According to r²SCAN+rVV10, tellurobismuthite (bismuth(III) telluride) has an exfoliation energy of 18.6 meV/Å², an ionisation energy of a free-standing layer of 5.635 eV, a net magnetic moment per unit area of a freestanding monolayer of 0 μB per nm², a calculated smallest direct bandgap minus fundamental bandgap of an isolated layer of 0.19 eV and a calculated bandgap difference ΔE_g (isolated layer minus bulk crystal) of 0.61 eV. According to the study of a defect (r²SCAN, along one configuration coordinate), Al-site Fe in w-aluminium nitride has a defect luminescence FWHM at 300 K of 0.56 eV and a HR factor of the defect of 7.4. According to HSEsol, Ca2MgBi2 [Cmc21] has a magnetic moment of 0.00 Bohr magnetons per atom. At the HSE level, BeGeN₂ [Pna2₁] shows a calculated electronic band gap of 5.06 eV. Experimentally, BeGeN2 (Pmc21) has a band gap of 4.9 eV (powder, diffuse reflectance). At the a search for surface states (r²SCAN) level, MgSn₂O₅ (magnesium tin oxide) [Cmcm] shows a calculated intrusion of empty surface bands into the bulk gap of 0.00 eV, a calculated extent of occupied surface states into the band gap of 0.06 eV and a calculated total extent of surface states into the band gap of 0.06 eV. According to r²SCAN, SrMg9Ag3 [C2/m] has a rigidity modulus of 20 GPa and a Young's modulus of 53 GPa. According to r²SCAN, the (110) surface of TiSn2O6 [P-421m] has a surface formation energy of 1.01 J m⁻². According to r²SCAN, against HSE06's band edges, a S interstitial in coesite (silicon dioxide) [C2/c] has a donor ionisation energy (E_C − E_D) of 5.30 eV, an acceptor level above the VBM of 5.02 eV and a distance of the deepest charge transition level from the closer band edge of 2.68 eV. At the r²SCAN+rVV10 level, GdTiO₃ (gadolinium titanium oxide) [Pnma] shows a rigidity modulus of 82 GPa and a Young's modulus of 217 GPa. According to GGA-PBEsol, the (112) B₂Ir₂La₃N₃ surface [I4/mmm] has a surface formation energy of 1.30 J m⁻². At the r²SCAN level, Ba2CuGe2O7 [P-421m] shows a B_0 of 83 GPa. At the r²SCAN+U level, Bi2CoMnO6 [C2/c] shows a B_0 of 131 GPa. According to HSE, monoclinic copper germanium sulphide has a magnetic moment of 0.00 Bohr magnetons per atom. At the the study of adsorption in the RPA (on RPBE's orbitals and structures) level, the (100) FeSi-type SbZr surface shows a RPA energy of CO bound to a single surface atom minus that at its lowest-energy other site of 0.26 eV. At the r²SCAN+rVV10 level, Ba2SmInSe5 [Cmc21] shows a rigidity modulus of 23 GPa and a Young's modulus of 57 GPa. At the r²SCAN level, intermetallic Mg₃Ir₂In₂ [R3̄m] shows a formation energy of -0.37 eV per atom. At the r²SCAN level, the (310) surface of NiCoCr₄S₈ (nickel cobalt chromium sulfide) [F4̄3m] shows a molecular CH₄ adsorption energy (DFT, r2SCAN) of -0.17 eV. According to HSE, ordered Mg₀.₇₅Cd₀.₂₅S [Pmn2₁] has a calculated minimum vertical gap between the valence and conduction bands of 3.88 eV and a calculated E_g (with SOC) of 3.86 eV. At the HSE level, Ca₁₂AgV₇O₃₂ (calcium silver vanadium oxide) [P1] shows a calculated minimum vertical gap between the valence and conduction bands of 2.32 eV. At the r²SCAN+rVV10 level, AsGe₂La₆Te₃ [C2/m] shows a formation energy of -1.65 eV per atom. At the r²SCAN level, intermetallic YZnSn [P6₃/mmc] shows a B_0 of 71 GPa. According to r²SCAN, Nb2OsB2 [P4/mnc] has a mass density of 11.06 g/cm^3, an E_compound − E_competing phases of 24 meV atom⁻¹, an atomisation energy per atom of 7.34 eV per atom and a density of states at the Fermi level of 0.45 per eV per atom. According to G₀W₀@r²SCAN, Ca₃Al₃N₅ (calcium aluminum nitride) [P1̄] has a calculated direct–fundamental quasiparticle gap difference (G₀W₀, electron–hole interaction neglected) of 0.12 eV. At the r²SCAN level, interstitial Cl in WRh5 [Cmmm] shows an interstitial chlorine binding energy of -4.33 eV, a ΔV on adding one Cl atom of 20.3 Å3 and a difference in total cell magnetic moment (with minus without one interstitial Cl atom) of 0.00 Bohr magnetons.